Computed values

Within r2SCAN+D3(BJ), Ga2SSe [R3m] (+0.5% uniaxial strain parallel to [1-100]) (remark: without LO-TO splitting) is found to have a maximum zone-center phonon frequency (no LO-TO splitting) of 348 cm⁻¹. In experiments on unstrained GaSe0.5S0.5 (alloy, layered hexagonal, P63/mmc), the highest zone-centre phonon is 340 cm⁻¹ (Raman spectroscopy).
Within DFT (LDA), hexagonal La2O3 [P-3m1] (remark: without LO-TO splitting) is found to have a maximum zone-center phonon frequency (no LO-TO splitting) of 448 cm⁻¹. As measured, La2O3 (P-3m1) has a highest zone-centre phonon of 408 cm⁻¹ (single crystal, Raman spectroscopy).